First-principles data

optB88-vdW gives orthorhombic CaPb₅SnGeO₂ (Amm2) a near-Fermi-level density of states (DOS, window half-width ≈ 0.2 eV) of 0.300 states/eV per atom.
PBEsol gives orthorhombic Sc₂PCl (Fmmm) (under 3 GPa) a near-Fermi-level density of states (DOS, window half-width ≈ 0.2 eV) of 0.609 states/eV per atom.
PBE predicts that MnNi2Co (P3m1) has a near-Fermi-level density of states (DOS, window half-width ≈ 0.2 eV) of 1.417 states/eV per atom, a mean carrier speed at the Fermi energy of 2.452 10⁵ m/s, a spin polarization near the Fermi level of -13.70 % and a highest spin magnetic moment among all atomic sites of 1.138 μ_B.
PBEsol gives Ag9In2Sn (P-3m1) an E_form of -0.1 eV/atom.
PBEsol gives monoclinic Cr₂VAs₂I₂ (C2/m) (-2% equibiaxial strain in (001)) (remark: doubtful: the cells may differ in a second way, such as a distortion that only some of them made, so their differences needn't come from the stated change) an a-axis lattice constant of 13.18 Å and a lattice strain Δd/d0 of the (001) planes of -0.647 %.
PET-MAD-S 1.6 (machine-learned potential) predicts that hexagonal lutetium telluride LuTe (P6₃/mmc) (remark: doubtful: it relaxed to a cell whose proportions differ from the given one's by over 8%) has a V/N of 28 Å3/atom. In experiments on LuTe (Fm-3m), the volume is 26.48 Å³/atom (diffraction).
HSE06 predicts that rhombohedral tin silicide SnSi₁₁ (R3) (+1.5% equibiaxial strain in (0001)) has a calculated direct gap Eg,dir of 1.256 eV.
LDA predicts that a two-dimensional (2D) nanosheet of molybdenum oxide MoO₃ (+0.75% equibiaxial in-plane strain) has an electron affinity χ of 7.1 eV.
SevenNet-l3i5 (machine-learned potential) gives orthorhombic CaTiO3 (Pnma) a V/N of 11 Å3/atom. Experimentally, CaTiO3 (Pnma) has a volume of 11.18 Å³/atom (298 K, diffraction).
LDA predicts that monoclinic zirconium titanium nickel silicide ZrTiNi₂Si₄ (Pm) (+1.5% equibiaxial strain in (010)) has a distance from nickel to the furthest atom in its first coordination sphere of 2.620 Å and a lattice strain Δd/d0 of the (010) planes of -1.170 %.
PBEsol predicts that orthorhombic Ag-Cu-In compound AgCuIn₂ (Pmm2) has a near-Fermi-level density of states (DOS, window half-width ≈ 0.2 eV) of 0.292 states/eV per atom and a mean carrier speed at the Fermi energy of 9.401 10⁵ m/s.
r2SCAN gives V5CN4 (R-3m) a near-Fermi-level density of states (DOS, window half-width ≈ 0.2 eV) of 0.725 states/eV per atom.
PBEsol gives orthorhombic zirconium niobium oxide ZrNb₃O₈ (Pmmm) a crystal density of 5.758 g cm⁻³, an avg. NN distance rNN of 2.026 Å, an a-axis lattice constant of 3.017 Å, a b of 6.869 Å, a c-axis lattice parameter of 6.928 Å and an average distance from the Nb site to its 6 nearest neighbors of 2.049 Å.
SevenNet-l3i5+D3(BJ) (machine-learned potential) gives rhombohedral AgLiTaNbO₆ (R3) a V/N of 12 Å3/atom.
LDA predicts that orthorhombic lead selenide PbSe (Cmcm) has an E_form of -0.5 eV/atom. As measured, PbSe (Fm-3m) has a formation enthalpy of -102.9 kJ/mol (298 K).
PBE predicts that hexagonal SiC (P6₃/mmc) (remark: doubtful) has an energy relative to the Cm phase of 61.07 meV atom⁻¹.
HSE06@PBE predicts that In3AlO6 (R3) has a calculated E_gap of 3.1 eV.
PBEsol predicts that baddeleyite TiO₂ has a V/N of 10 Å3/atom. Experiment gives it a volume of 8.68 Å³/atom (diffraction).
PBEsol predicts that monoclinic iridium palladium nickel silicide IrPd₂NiSi₄ (Pm) has a crystal density of 8.649 g cm⁻³, an avg. NN distance rNN of 2.371 Å, an a-axis lattice constant of 8.033 Å, a b of 3.439 Å, a c-axis lattice parameter of 8.048 Å and an angle β between the conventional lattice vectors a and c of 95.75 deg.
optB88-vdW predicts that hexagonal indium tantalum selenide InTaSe₄ (P6̄m2) has an E_form of -0.4 eV/atom.
PBEsol gives hexagonal Co-Ni compound Co₃Ni (P6₃/mmc) a crystal density of 9.463 g cm⁻³, an avg. NN distance rNN of 2.435 Å, an a-axis lattice constant of 4.903 Å, a c-axis lattice parameter of 3.970 Å and a shortest Ni nearest-neighbor distance of 2.443 Å.
PBE gives rhombohedral strontium titanium hafnium oxide SrTi₂HfO₆ (R32) (under 6 GPa) a relative volume change of -3.874 %.
SevenNet-l3i5 (machine-learned potential) gives tetragonal lead hafnium tin oxide Pb₂HfSnO₆ (I4mm) a lowest optical phonon frequency at Γ (imaginary shown as negative) of -84.65 cm⁻¹.
r2SCAN gives LuTaO4 (P-4m2) (remark: doubtful: it includes the strain energy of another functional's geometry) an E_form of -3.4 eV/atom.